DFT (PBEsol) run on defect chalcopyrite MnGa2S4, magnetic moments reversed on every other (110) plane finished: D_calc = 3.614 g/cm3, mean nearest-neighbour distance = 2.314 Å [experimental value: MnGa2S4 (α, C2/c): density = 3.6 g/cm³ (X-ray density)]
DFT (PBEsol) run on CaFe2OS2 (Pmmn) finished: D_calc = 3.891 g/cm3, mean nearest-neighbour distance = 2.075 Å, unit cell dimension a = 3.542 Å, cell parameter along the b axis = 9.111 Å, cell parameter along the c axis = 6.133 Å, Ca-site bond length averaged over the 2 nearest neighbours = 2.267 Å
DFT (PBEsol) run on SrAl2ZrO6 (I-42m) finished: D_calc = 5.401 g/cm3, mean nearest-neighbour distance = 1.978 Å, unit cell dimension a = 5.193 Å, cell parameter along the c axis = 7.497 Å
DFT-LDA run on ordered Mg0.5Zn0.5O (Ima2) finished: D_calc = 4.219 g/cm3, mean nearest-neighbour distance = 1.924 Å, unit cell dimension a = 6.454 Å, cell parameter along the b axis = 7.703 Å, cell parameter along the c axis = 7.708 Å
DFT-LDA run on Ta2WN3 (tantalum tungsten nitride) (P-6) finished: D_calc = 14.99 g/cm3, mean nearest-neighbour distance = 2.054 Å, unit cell dimension a = 5.120 Å, cell parameter along the c axis = 2.868 Å, W-site bond length averaged over the 6 nearest neighbours = 2.122 Å
DFT (PBE) run on Ge3Si3N8 (R3) finished: D_calc = 4.613 g/cm3, mean nearest-neighbour distance = 1.774 Å, unit cell dimension a = 9.440 Å, cell parameter along the c axis = 5.796 Å, Ge-site bond length averaged over the 4 nearest neighbours = 1.849 Å
DFT (PBEsol) run on Ti2CS MAX phase finished: D_calc = 4.788 g/cm3, mean nearest-neighbour distance = 2.226 Å, unit cell dimension a = 3.169 Å, cell parameter along the c axis = 11.15 Å, Ti-site bond length averaged over the 3 nearest neighbours = 2.141 Å [experimental value: density = 4.6 g/cm³ (211 MAX phase), a = 3.209, c = 11.21 Å (Ti4C2S2 type, 298 K)]
DFT (PBEsol) run on Ag (Fm-3m) finished: D_calc = 10.73 g/cm3, mean nearest-neighbour distance = 2.869 Å, unit cell dimension a = 4.057 Å, Ag-site bond length averaged over the 12 nearest neighbours = 2.869 Å [experimental value: density = 10.5 g/cm³ (pure), a = 4.086 Å (fcc, 298 K)]
DFT (PBEsol) run on Ba3CdSn4O12 (barium cadmium tin oxide) (Pmm2) finished: D_calc = 7.183 g/cm3, mean nearest-neighbour distance = 2.165 Å, unit cell dimension a = 5.824 Å, cell parameter along the b axis = 8.155 Å, cell parameter along the c axis = 5.798 Å, Cd-site bond length averaged over the 12 nearest neighbours = 2.869 Å
DFT (PBEsol) run on ordered SnSe0.5Te0.5 (R-3m) finished: D_calc = 6.452 g/cm3, mean nearest-neighbour distance = 3.023 Å, unit cell dimension a = 4.330 Å, cell parameter along the c axis = 21.11 Å, Sn-site bond length averaged over the 6 nearest neighbours = 3.059 Å
DFT (PBEsol) run on HfSn3O8 (hafnium tin oxide) (P2/m) finished: D_calc = 7.479 g/cm3, mean nearest-neighbour distance = 2.070 Å, unit cell dimension a = 4.791 Å, cell parameter along the b axis = 3.206 Å, cell parameter along the c axis = 9.578 Å, lattice angle β of the conventional cell = 90.22 °
DFT (PBE) run on InAg3O2 (indium silver oxide) (Pmma) finished: D_calc = 6.511 g/cm3, mean nearest-neighbour distance = 2.134 Å, unit cell dimension a = 7.812 Å, cell parameter along the b axis = 6.306 Å, cell parameter along the c axis = 4.871 Å, Ag-site bond length averaged over the 2 nearest neighbours = 2.100 Å
DFT (PBE) run on Ag-Cu-Ga compound AgCuGa (R3m) finished: D_calc = 8.558 g/cm3, mean nearest-neighbour distance = 2.634 Å, unit cell dimension a = 2.898 Å, cell parameter along the c axis = 19.31 Å, Ga-site bond length averaged over the 12 nearest neighbours = 2.803 Å
DFT (PBEsol) run on Cu2SnO4 (Fd-3m) finished: D_calc = 6.502 g/cm3, mean nearest-neighbour distance = 2.019 Å, unit cell dimension a = 8.586 Å, Cu-site bond length averaged over the 6 nearest neighbours = 2.069 Å
DFT (PBEsol) run on SbB3O6 (C2) finished: D_calc = 3.730 g/cm3, mean nearest-neighbour distance = 1.437 Å, cell parameter along the c axis = 6.426 Å, lattice angle β of the conventional cell = 105.2 °, Sb-site bond length averaged over the 6 nearest neighbours = 2.322 Å
DFT (PBE) run on L12 TaAl3 finished: D_calc = 6.804 g/cm3, mean nearest-neighbour distance = 2.827 Å, unit cell dimension a = 3.998 Å, Al-site bond length averaged over the 12 nearest neighbours = 2.827 Å [experimental value: TaAl3 (I4/mmm): density = 6.92 g/cm³ (X-ray density)]
DFT (PBEsol) run on CuHg4As3 (P-6m2) finished: D_calc = 10.23 g/cm3, mean nearest-neighbour distance = 2.741 Å, unit cell dimension a = 4.731 Å, cell parameter along the c axis = 9.133 Å, average distance from the Hg site to its first coordination shell = 2.935 Å
DFT (PBE) run on Pb2BiTaO6 (lead bismuth tantalum oxide) (P4/mmm) finished: D_calc = 9.509 g/cm3, mean nearest-neighbour distance = 2.242 Å, unit cell dimension a = 4.278 Å, cell parameter along the c axis = 8.590 Å, Pb-site bond length averaged over the 12 nearest neighbours = 3.035 Å
DFT (PBE) run on Pd4PbSi (Pmmn) finished: D_calc = 10.86 g/cm3, mean nearest-neighbour distance = 2.483 Å, unit cell dimension a = 4.469 Å, cell parameter along the b axis = 5.668 Å, cell parameter along the c axis = 7.977 Å, Pb-site bond length averaged over the 11 nearest neighbours = 3.043 Å
DFT (PBEsol) run on In2GaScAs4 (indium gallium scandium arsenide) (P3m1) finished: D_calc = 4.990 g/cm3, mean nearest-neighbour distance = 2.565 Å, unit cell dimension a = 4.214 Å, cell parameter along the c axis = 13.94 Å, As-site bond length averaged over the 4 nearest neighbours = 2.593 Å
DFT (PBEsol) run on Li-Au-Sn compound Li2AuSn (F-43m) finished: D_calc = 8.208 g/cm3, mean nearest-neighbour distance = 2.787 Å, unit cell dimension a = 6.437 Å, Sn-site bond length averaged over the 8 nearest neighbours = 2.787 Å [experimental value: a = 6.438 Å (diffraction)]
DFT (PBE) run on cubic perovskite CaSnO3 (Pm-3m) finished: D_calc = 5.119 g/cm3, mean nearest-neighbour distance = 2.200 Å, unit cell dimension a = 4.063 Å, Ca-site bond length averaged over the 12 nearest neighbours = 2.873 Å [experimental value: a = 3.945 Å (diffraction); CaSnO3 (perovskite type, Pnma): density = 5.572 g/cm³ (X-ray cell volume)]
rev-vdW-DF2 run on ordered W0.25Mo0.75Te2 (Pmm2) finished: D_calc = 8.140 g/cm3, mean nearest-neighbour distance = 2.732 Å, unit cell dimension a = 3.535 Å, cell parameter along the b axis = 14.07 Å, cell parameter along the c axis = 6.123 Å, Te-site bond length averaged over the 3 nearest neighbours = 2.732 Å
DFT (PBE) run on In4P3N (P-43m), biaxial ε∥ = +0.8%, (001) plane finished: D_calc = 4.963 g/cm3, mean nearest-neighbour distance = 2.386 Å, minimum distance from In to its nearest neighbors = 2.280 Å, d_max from In to its first coordination shell = 2.565 Å, (001) out-of-plane strain = -0.892 %
DFT (PBE) run on La2FeScO6 (lanthanum iron scandium oxide) (R-3) (remark: not the ground state) finished: D_calc = 6.069 g/cm3, mean nearest-neighbour distance = 2.113 Å, unit cell dimension a = 5.726 Å, cell parameter along the c axis = 13.72 Å, Sc-site bond length averaged over the 6 nearest neighbours = 2.095 Å
DFT (PBEsol) run on ZrNF (F-43m), uniaxially strained by -0.5% along [001] finished: D_calc = 6.048 g/cm3, mean nearest-neighbour distance = 2.229 Å, minimum distance from F to its nearest neighbors = 2.229 Å, d_max from F to its first coordination shell = 2.229 Å, mean transverse strain ε_trans = 0.096 %
r2SCAN meta-GGA run on high-temperature clinoenstatite (MgSiO3) (C2/c), at a pressure of 2.5 GPa finished: D_calc = 3.171 g/cm3, mean nearest-neighbour distance = 1.689 Å, shortest Mg–X distance (X any atom) = 1.987 Å [experimental value: MgSiO3 (enstatite, Pbca) at ambient pressure: density = 3.19 g/cm³ (initial density before shock)]
DFT (PBEsol) run on CaCl2 (calcium chloride) (Fm-3m), biaxial ε∥ = +2%, (001) plane finished: D_calc = 2.455 g/cm3, mean nearest-neighbour distance = 2.900 Å, minimum distance from Cl to its nearest neighbors = 2.900 Å, d_max from Cl to its first coordination shell = 2.900 Å, (001) out-of-plane strain = -0.683 % [experimental value: unstrained CaCl2 (Pnnm): density = 2.22 g/cm³ (298 K)]
DFT (PBEsol) run on CaHoPd2 (Fm-3m), +3% biaxial strain in the (001) plane (remark: not the ground state) finished: D_calc = 8.125 g/cm3, mean nearest-neighbour distance = 3.029 Å, minimum distance from Ho to its nearest neighbors = 3.029 Å, d_max from Ho to its first coordination shell = 3.029 Å, (001) out-of-plane strain = -2.891 %
DFT (PBEsol) run on K2Na3F5 (I4/mmm) finished: D_calc = 2.632 g/cm3, mean nearest-neighbour distance = 2.324 Å, unit cell dimension a = 3.541 Å, cell parameter along the c axis = 24.38 Å, F-site bond length averaged over the 6 nearest neighbours = 2.482 Å
DFT (PBE) run on Nb2HfCN2 (I4/mmm) finished: D_calc = 9.898 g/cm3, mean nearest-neighbour distance = 2.223 Å, unit cell dimension a = 3.183 Å, cell parameter along the c axis = 13.39 Å, Nb-site bond length averaged over the 6 nearest neighbours = 2.244 Å
DFT (PBE) run on FeAl2O4 (iron aluminum oxide) (Fd-3m), uniaxially strained by +2% along [110] finished: D_calc = 4.147 g/cm3, mean nearest-neighbour distance = 1.937 Å, minimum distance from Al to its nearest neighbors = 1.924 Å, d_max from Al to its first coordination shell = 1.954 Å, mean transverse strain ε_trans = -0.643 % [experimental value: unstrained FeAl2O4 (hercynite, Fd-3m): density = 4.3 g/cm³]